Calculated properties

Sr (Fm-3m)
functional: DFT-PBEsol
bulk elastic modulus: 13 GPa
experimental value: bulk modulus = 12.1 GPa (isothermal, piston-cylinder compression)

antifluorite dipotassium monoxide
functional: DFT-PBE
bulk elastic modulus: 28 GPa

hexagonal close-packed yttrium
functional: DFT-PBE
bulk elastic modulus: 42 GPa
experimental value: bulk modulus = 41.2 GPa (CRC Handbook value)

hcp elemental ruthenium, under 9 GPa
functional: PET-OMAD-S (machine-learned potential)
bulk elastic modulus: 362 GPa
experimental value: Ru (P63/mmc) at ambient pressure: bulk modulus = 310.6 GPa (single crystal, 298 K, Reuss value from single-crystal elastic constants)